DFT results

formula	symmetry	case	experimental value	functional	remark	result
BAlSb2	R3m	-1% biaxial strain in the (0001) plane	-	r²SCAN	-	average DOS within approximately ±0.2 eV of the Fermi level 0.028 states/eV per atom; E(ε) − E(0) 2.161 meV per atom; average in-plane normal stress (+ tensile, − compressive) -1.484 GPa
WMg14Ca	P-6m2, hexagonal	-	-	LDA	-	E_form 0.2 eV per atom
NbLiO3	Pnma, orthorhombic	-	NbLiO3 (R3c): smallest direct gap 3.8 eV (single crystal, optical absorption)	HSE06@PBE	-	calculated smallest direct gap 4.514 eV
VScAs2Cl2	Pm, monoclinic	-	-	PBE+D3(BJ)	-	ρ 4.120 g cm⁻³; mean distance to the closest neighbouring atom 2.426 Å; a-axis lattice constant 6.032 Å; unit-cell parameter b 3.449 Å; c 6.133 Å; lattice angle β of the conventional cell 90.80 °
ZrSe2	Fm-3m, cubic	-	-	GFN1-xTB (tight binding)	-	atomic volume 23 Å3/atom
Ga3Hg	P6_3/mmc, hexagonal	-	-	PW91	doubtful	average DOS within approximately ±0.2 eV of the Fermi level 0.354 states/eV per atom
R-Nb2O5	C2/m, monoclinic	-	Nb2O5 (phase not stated): density 4.47 g/cm³ (given as specific gravity)	GGA-PBEsol	-	a-axis lattice constant 12.87 Å; unit-cell parameter b 3.822 Å; c 3.957 Å; ρ 4.535 g cm⁻³; mean distance to the closest neighbouring atom 1.860 Å; lattice angle β of the conventional cell 90.65 °
NbZrBa2O6	P4/mmm, tetragonal	uniaxial strain ∥ [001]: -1.5%	-	GGA-PBE	-	a-axis lattice constant 4.185 Å; c 8.233 Å; ρ 6.388 g cm⁻³; mean distance to the closest neighbouring atom 2.234 Å; minimum first-shell coordination distance d_min of O 2.011 Å; d_max from O to its first coordination shell 2.106 Å
Ti2WTaSi4	Pmm2, orthorhombic	-	-	PET-OMat-S (machine-learned potential)	-	atomic volume 15 Å3/atom
ordered GaP0.75As0.25	Cm, monoclinic	+3% [010] uniaxial strain, lateral dimensions fixed	-	SCAN	-	effective mass of electrons 0.09 m_0
MgCl2	P6_3/mmc, hexagonal	-	MgCl2 (P-3m1): volume 22.68 Å³/atom (diffraction)	vdW-DF-cx	-	atomic volume 27 Å3/atom
TaTiO4	P-4m2, tetragonal	-	-	GGA-PBEsol	-	atomic volume 10 Å3/atom
Al2RhCo	Imm2, orthorhombic	-	-	MACE-MPA-0 (machine-learned potential)	without LO-TO splitting	highest phonon wavenumber at q = 0 (without LO–TO splitting) 344 cm^-1
ordered Sn0.5Ge0.5	C2/m, monoclinic	+2.25% isotropic strain within the (001) plane	-	r²SCAN	doubtful: it includes the strain energy of another functional's geometry	E(ε) − E(0) 3.420 meV per atom
WTaO4	I-4m2, tetragonal	-	-	vdW-DF-C09	-	atomic volume 11 Å3/atom
hexagonal close-packed Ti	-	-2.4% equibiaxial strain in (0001), other strain components zero	-	vdW-DF-C09	-	average DOS within approximately ±0.2 eV of the Fermi level 1.006 states/eV per atom; ⟨v_F⟩ 2.863 10⁵ m/s; E(ε) − E(0) 18.32 meV per atom; average in-plane normal stress (+ tensile, − compressive) -7.554 GPa
NiTiZr2Si4	Pm, monoclinic	-4.5% isotropic strain within the (100) plane	-	GGA-PBE	-	average DOS within approximately ±0.2 eV of the Fermi level 0.529 states/eV per atom; E(ε) − E(0) 48.51 meV per atom; average in-plane normal stress (+ tensile, − compressive) -11.83 GPa
AlGa2LuO6	R3, rhombohedral	R3 ordered phase, 100% dissimilar pairs	-	HSE06@PBE	-	calculated electronic band gap 4.8 eV
Al2InAs2Sb	Cm, monoclinic	-	-	GW (G0W0 from PBE)	-	calculated smallest direct gap 1.272 eV
TiSiC2	P3m1, trigonal	-3% [0001] uniaxial strain, lateral dimensions fixed	-	GGA-PBE	-	E(ε) − E(0) 11.92 meV per atom; uniaxial stress (tension positive) -10.87 GPa
VTaTi2O8	Pmm2, orthorhombic	shear strain of +4.5% between the [100] and [001] directions	-	GGA-PBEsol	-	mean distance to the closest neighbouring atom 1.859 Å; minimum first-shell coordination distance d_min of Ti 1.812 Å; d_max from Ti to its first coordination shell 1.988 Å
ordered Zn0.25Cd0.75S	Cm, monoclinic	-	-	Stillinger-Weber (force field)	-	atomic volume 24 Å3/atom
WO3	P4/nmm, tetragonal	-	-	GGA-PBEsol	without LO-TO splitting	highest phonon wavenumber at q = 0 (without LO–TO splitting) 1035 cm^-1
PbSnPBi	R3m, rhombohedral	-	-	PW91	-	calculated electronic band gap 0.0 eV
Ga6N5P	P3m1, trigonal	+3% isotropic strain within the (0001) plane	-	r²SCAN	-	calculated electronic band gap 0.0 eV
Fe2O3	R-3c, rhombohedral	uniaxial strain ∥ [0001]: -3%	-	GGA-PBE	-	strain averaged over the two transverse directions 1.119 %
cubic InN	-	-	band gap 0.61 eV (zincblende, direct)	HSE	-	calculated electronic band gap 0.5 eV
Pb3C2Ge	Imm2, orthorhombic	-	-	vdW-DF-C09	-	bulk modulus 62 GPa
Ti3WSi4	Pmm2, orthorhombic	uniaxial strain ∥ [001]: -3%	-	optB88-vdW	-	average DOS within approximately ±0.2 eV of the Fermi level 0.510 states/eV per atom
Al2GaInO6	R3, rhombohedral	-1.6% isotropic strain within the (0001) plane	-	LDA	doubtful	hole eff. mass (directional harmonic avg.) 1.929 m_0
hcp Ru	P6_3/mmc, hexagonal	-	-	GGA-PBE	-	average DOS within approximately ±0.2 eV of the Fermi level 0.818 states/eV per atom; ⟨v_F⟩ 6.684 10⁵ m/s
ordered SrBr0.5I1.5	P3m1, trigonal	-	-	SevenNet-l3i5+D3(BJ) (machine-learned potential)	-	E_form -2.1 eV per atom